Calculated properties

## orthorhombic Ca<sub>2</sub>Sn
r2SCAN meta-GGA results
electronic contribution to the dielectric constant from r2SCAN: 14.18

## Ga<sub>5</sub>AsN<sub>6</sub> (space group #36)
r2SCAN+rVV10 results
mean atomic volume: 12.2 A^3/atom

## Li<sub>6</sub>Pd<sub>5</sub>As (space group #10)
r2SCAN meta-GGA results
ρ<sub>ph</sub>(300 K) along the best-conducting direction (r2SCAN): 7.16 uOhm cm

## LiCo<sub>2</sub>Si (space group #225), (210) surface, spin polarisation off
r2SCAN meta-GGA results
surface energy: 2.44 J m-2

## BiGe<sub>3</sub>O<sub>8</sub> (space group #71)
r2SCAN meta-GGA results
mean atomic volume: 10.8 A^3/atom

## AgScV<sub>2</sub>Te<sub>4</sub> (space group #160)
r2SCAN meta-GGA results
magnetic moment: 0.00 μB/atom

## SrCrF<sub>4</sub> (space group #140)
HSE06 hybrid DFT results
remark: without scattering by spins
lattice contribution to the a-axis thermal conductivity at 300 K (HSE06 + BTE): 3.55 W/m·K
κ<sub>L</sub> along b at 300 K (BTE, HSE06): 3.55 W/m·K
lattice thermal conductivity along the c axis at 300 K (BTE, HSE06): 3.88 W/m·K
average isotopically pure lattice thermal conductivity at 300 K (BTE, HSE06): 3.66 W/m·K
κ<sub>ph</sub> at 300 K along the most thermally conductive direction, from the BTE at the HSE06 level: 3.88 W/m·K

## LiCaPO4 (space group P31c)
r2SCAN meta-GGA results
rigidity modulus: 42 GPa
Young's modulus of elasticity: 96 GPa

## ZrAu<sub>3</sub> (space group #59), (201) surface
r2SCAN+rVV10 results
work function φ: 4.58 eV

## Fe<sub>2</sub>Co<sub>7</sub>Al<sub>2</sub>B<sub>8</sub> (space group #71)
a learned potential, quasi-harmonic to first order, on a structure that the potential relaxed and DFT didn't results
axial thermal expansivity (1/c)(dc/dT) at 300 K from an ML potential: 5.3 ppm/°C

## Cs<sub>2</sub>CuVTe<sub>3</sub>S (space group #2)
r2SCAN meta-GGA results
mean atomic volume: 36.8 A^3/atom

## Lu<sub>2</sub>Ti<sub>2</sub>O<sub>7</sub> (space group #12), temperature: 300
r2SCAN meta-GGA results
κ<sub>L</sub> along the highest-κ direction at 300 K (r2SCAN, BTE): 6.23 W/m·K
κ<sub>L</sub> (avg., isotopically pure, 300 K, r2SCAN-BTE): 5.82 W/m·K
relative weight of four-phonon processes in the scattering of heat-conducting phonons at 300 K (r2SCAN Boltzmann transport): 9.7 %
Λ<sub>50</sub> at 300 K (phonon BTE, r2SCAN): 44.9 nm
r2SCAN-BTE κ<sub>l</sub> ∥ a at 300 K: 5.93 W/m·K
b-axis lattice thermal conductivity at 300 K from the Boltzmann transport equation with r2SCAN: 5.60 W/m·K

## CuScO3 (space group Pnma)
r2SCAN+U+rVV10 with independent particles and r2SCAN+U+rVV10's gap, at long wavelengths results
zero-frequency birefringence at the independent-particle level: 0.107
static refractive index in the independent-particle approximation: 3.21

## PtSnTe<sub>2</sub>Cl<sub>2</sub> (space group #166)
r2SCAN+rVV10 results
theoretical density: 6.16 g/cm3
ΔE vs. competing phases: 86 meV atom⁻¹
cohesive energy: 3.61 eV atom⁻¹

## Au<sub>2</sub>GaAlS<sub>4</sub> (space group #10)
r2SCANh results
magnetic moment: 0.00 μB/atom

## SiN (space group Pbca)
r2SCANh results
mean atomic volume: 11.7 A^3/atom

## Sc<sub>3</sub>ZnAl<sub>7</sub>Ge (space group #63)
r2SCAN meta-GGA results
mean atomic volume: 17.1 A^3/atom

## SnMoO<sub>2</sub>F<sub>6</sub> (space group #38)
r2SCAN+U+rVV10 results
rigidity modulus: 43 GPa
Young's modulus of elasticity: 103 GPa

## BiRuO<sub>4</sub> (space group #14)
r2SCAN+U results
frequency of the softest optical mode at the Brillouin-zone center: 52 cm^-1

## AgPa<sub>3</sub>N<sub>4</sub>SeS (space group #160)
HSE06 hybrid DFT results
calculated band gap E<sub>g</sub>: 2.19 eV

## CuSeO3 (space group Pbca)
r2SCAN+U results
magnetic moment: 0.00 μB/atom
experimental value: CuSeO3 (Pnma): saturation moment per atom = 0.16 μB (powder, SQUID magnetometry in 1 T)

## CrHfAsO6 (space group P-31c), (10-13) surface
r2SCAN+U results
surface energy: 1.53 J m-2

## FeOsO<sub>4</sub> (space group #109)
r2SCAN+U results
magnetic moment: 0.00 μB/atom

## PbSn<sub>2</sub>O<sub>6</sub> (space group #60), carriers: electrons, level: amset-hse06, length: 40, thickness: 5, oxide: 1.5, gates: 1, supply: 1, off: -10
HSE06 hybrid DFT results
SS (nFET): 65 mV per decade
DIBL (n-type device): 27 mV/V
electron mobility along the channel: 339 cm²/Vs
POP scattering rate for electrons in the channel: 28.2 per ps